Simulation summary

Pb2LaCu3O7 [Pmmm, no. 47] | r²SCAN | site magnetic moment (max.): 0.41 μB | magnetisation μ0M: 0.00 T | unsigned degree of spin polarisation at EF: 0.00 % | E(lowest non-FM order) − E(FM): -21 meV per magnetic atom
Na3Li2SbO5 [C2/m] | r²SCAN | m*_DOS,e: 0.43 mₑ | DOS effective mass md* for holes: 16.16 mₑ | smallest vertical gap to the next band up among states near the conduction band edge: 2.36 eV | minimum directional electron effective mass: 0.40 mₑ | m*e along the heaviest axis: 0.48 mₑ | magnitude of the exchange splitting of the conduction band edge: 0.00 eV
(0001) Hg3SnO2F6 surface [R-3m, no. 166] | r²SCAN | ionization energy: 7.26 eV
SrHfV2O8 [P21/c, no. 14] | r2SCAN+U | bulk modulus K: 132 GPa
Ag2Cr3Hf4Si3O24 [Pnc2] | r²SCAN | static dielectric constant: 10.0
BaPbV2O7 [Cc, no. 9] | r2SCAN+rVV10 | pressure coefficient of the mean refractive index: 13.05 10⁻³ per GPa | maximum acousto-optic figure of merit M2 for longitudinal waves: 22.28 10⁻¹⁵ s³/kg | largest Brillouin scattering figure of merit n⁷p²/ρv: 456 10⁻⁹ m² s/kg
Mg2Ta2V2O9 [P-3c1] | HSE | computed band gap: 1.95 eV
PbSi2O6 [P42/mnm, no. 136] | DD-r2SCANH with spin-orbit coupling | computed band gap: 4.22 eV
Ge2O3Se [C2, no. 5] | r2SCAN+rVV10 | volume: 18.2 Å³ per atom
Sc3B4Se [P-6m2, no. 187] | GGA-PBEsol | rigidity modulus: 143 GPa | Young modulus: 333 GPa
La2AlBr3 [P-3m1] | r²SCAN | bulk modulus K: 17 GPa
DyTaN2Se [P3m1] | r2SCAN with independent particles and G0W0's gap, where absorption reaches 1 per μm (remark: by direct transitions alone, 0.96 eV above the indirect gap) | photon energy at α = 1 × 10⁴ cm⁻¹: 2.44 eV
Sr4La5C18 [C2/c, no. 15] | r²SCAN | net magnetization: 0.00 μB per atom
KBa4Be4Nb2O6(BO3)4ICl2 [P42nm, no. 102] | r²SCAN | ΔEf: -2.85 eV per atom
LiSiBS4 [I-4, no. 82] | HSE | computed minimum direct band gap: 4.06 eV
open-framework Si (Si24) [Cmcm] | r²SCAN | bulk modulus K: 91 GPa [lab value: bulk modulus 91 GPa (powder, synchrotron X-ray diffraction in a diamond anvil cell)]